Sn2AlHf6 [P-62m], 119Sn Mössbauer spectrum by r²SCAN -> Sn IS vs. CaSnO3 or SnO2 1.63 mm/s, QS(Sn) -0.82 mm/s, V_zz at the Sn nucleus 9.87 ×10²¹ V/m², electric field gradient asymmetry η at the tin nucleus 0.00
L10 CuAu [P4/mmm] by r²SCAN -> ⟨V_Bader⟩(Cu) 11.0 Å3, ⟨V_Bader⟩(Au) 18.1 Å3
Zn5AuTi6 [Cmmm] by r²SCAN -> mean Bader effective charge Q_B of Ti 1.06 e, mean Bader effective charge Q_B of Au -1.83 e, mean Bader effective charge Q_B of Zn -0.90 e
CaMgAu6 [Pmm2] by r²SCAN -> color coordinate L* 89, CIELAB a* (+ red, − green) -2, b* coordinate in CIELAB colour space 14, C* value in CIELAB color space 14
CoZn2Cs3F9 [R-3m] by HSE06 -> maximum absolute local magnetic moment on Co (atomic-sphere integration) 2.64 μB
HfSc2K2S6 [C2/m] by r²SCAN -> conduction-band effective mass along b 0.59 mₑ, m_e* at 2° from a 0.66 mₑ, electron effective mass along a direction 2° from the reciprocal axis c* 1.9 mₑ
Al3Ga2 [R-3m] by r²SCAN -> interband contribution to ε_2 at 0.5 eV 138, interband contribution to ε_2 at 0.75 eV 92, interband contribution to ε_2 at 1 eV 39, interband contribution to ε_2 at 1.25 eV 44, interband contribution to ε_2 at 1.5 eV 48, interband contribution to ε_2 at 2 eV 19
Bi5SrO9 [P1] by r2SCAN+rVV10 -> V_zz at the Sr nucleus 4.87 ×10²¹ V/m², electric field gradient asymmetry η at the strontium nucleus 0.54, magnitude of e²qQ/h at the Sr site 35.9 MHz, maximum strontium nuclear quadrupole resonance (NQR) frequency 5.84 MHz
TbHI2 [R3m] by r2SCAN+rVV10 -> average volume per atom 26.6 Å³ per atom
Ir2MgPa2 [P4/mbm] by r²SCAN -> color coordinate L* 79, CIELAB a* (+ red, − green) -1, b* coordinate in CIELAB colour space 4, C* value in CIELAB color space 4
V6SrO11 [P21/m] by r2SCAN+U -> B/G ratio 2.18, longitudinal acoustic velocity 7.97 km s⁻¹, v_t 4.25 km s⁻¹, mean sound velocity v_m 4.75 km s⁻¹, Debye temperature 643 K, amorphous limit of the lattice thermal conductivity 1.9 W/m·K
ZnTeI [C2/m] by r2SCAN+rVV10 shifted to the HSE06 gap -> principal index of refraction at λ = 589 nm with vibration direction 34° from c 2.49, refractive index at 589 nm for light polarized along b 2.56, principal refractive index at 589 nm (40° from a) 3.09
CuMg3Y4 [P4/mmm] by r²SCAN (remark: metallic, and in good metals electrons carry most of the heat) -> B/G ratio 1.86, longitudinal acoustic velocity 4.59 km s⁻¹, v_t 2.57 km s⁻¹, mean sound velocity v_m 2.86 km s⁻¹, Debye temperature 288 K, amorphous limit of the lattice thermal conductivity 0.62 W/m·K
wurtzite CdS by r2SCAN + spin-orbit coupling -> spin-splitting energy ΔE (VB) 0.00 meV, conduction band spin-splitting energy 0.00 meV
In21Pd10Ce4 [C2/m] by r²SCAN -> closest Pd–In contact distance 2.67 Å, closest Ce–In contact distance 3.20 Å
AlBeNa4Si4O12Cl [I-4] by HSE06 -> theoretical band-gap energy 6.44 eV
Zn5Ir2La [Immm] by r²SCAN -> hyperbolic bandwidth 0.00 eV, avg. Im ε_inter for λ from 800 to 2500 nm 50
LuV2Al20 [Fd-3m] by r²SCAN -> V_zz at the Lu nucleus 0.00 ×10²¹ V/m², V_zz at the V nucleus -2.47 ×10²¹ V/m², electric field gradient asymmetry η at the vanadium nucleus 0.00, magnitude of e²qQ/h at the V site 3.11 MHz, maximum vanadium nuclear quadrupole resonance (NQR) frequency 0.666 MHz
GaNiMn6N2 [Fm-3m] by r²SCAN -> closest Mn–N contact distance 1.96 Å, closest Mn–Ga contact distance 2.78 Å, closest Mn–Ni contact distance 2.78 Å
Ir3Sc2Si5 [Ibam] by r²SCAN -> avg. Im ε_inter for λ from 800 to 2500 nm 29
CaBa2B6O12 [R-3] by HSE06 -> theoretical E_g^dir 7.17 eV, theoretical E_g^SOC 6.83 eV [expt.: optical gap 6.97 eV (single crystal, UV transmission cutoff)]
CsSbSe2 [P21/c] by r2SCAN+rVV10 shifted to the HSE06 gap -> static index of refraction (electronic only) 2.61, optical dielectric constant 6.81, real refractive index (589 nm) 3.06, optical anisotropy Δn in the long-wavelength limit 0.475, optical anisotropy Δn (589 nm) 0.824, photon energy at which the direct absorption coefficient reaches 1 μm⁻¹ 2.23 eV
C14H10Br2Cu2N4 [C2/c] by r2SCAN+rVV10 -> compression modulus 13 GPa
SbPS4 [C2221] by r2SCAN+rVV10 -> distance to the convex hull 83 meV per atom, cohesive energy (E_coh) 3.34 eV atom⁻¹, volumetric mass density 3.04 g/cm3, formation energy per atom including spin-orbit coupling -0.231 eV atom⁻¹
MnBiO4 [I41md] by r²SCAN -> ⟨μ_spin(Mn)⟩ including induced moments 3.83 μB
BaLa2GeN4 [Cmcm] by r2SCAN + spin-orbit coupling -> spin-splitting energy ΔE (VB) 0.00 meV, valence-band spin-splitting coefficient α 0.00 eV Å, conduction band spin-splitting energy 0.00 meV, spin-splitting coefficient α for conduction electrons 0.00 eV Å
GaZn8Ag2 [C2/m] by r²SCAN -> interband contribution to ε_2 at 3 eV 9.7, interband contribution to ε_2 at 5 eV 2.2
RbClF2 [P63/mmc] by r²SCAN -> conduction-band effective mass 1.60 mₑ
Al2IrY [Cmcm] by r²SCAN -> shear modulus μ 49.2 GPa, modulus of elasticity in tension 127 GPa, transverse contraction ratio 0.29, volumetric mass density 7.30 g/cm3, B 98.5 GPa, A^U 0.85
IrCoCrW [Pmmm] by r²SCAN -> theoretical E_g^SOC 0.00 eV
NiIr2O6 [P321] by r2SCAN+U -> 11 component of the elastic stiffness tensor in Voigt notation 391 GPa, 12 component of the elastic stiffness tensor in Voigt notation 175 GPa, 13 component of the elastic stiffness tensor in Voigt notation 191 GPa, 33 component of the elastic stiffness tensor in Voigt notation 281 GPa, 44 component of the elastic stiffness tensor in Voigt notation 171 GPa, 14 component of the elastic stiffness tensor in Voigt notation 2.1 GPa
RbSrErBr6 [P-31c] by HSE06 (remark: 4f levels left out) -> theoretical band-gap energy 5.97 eV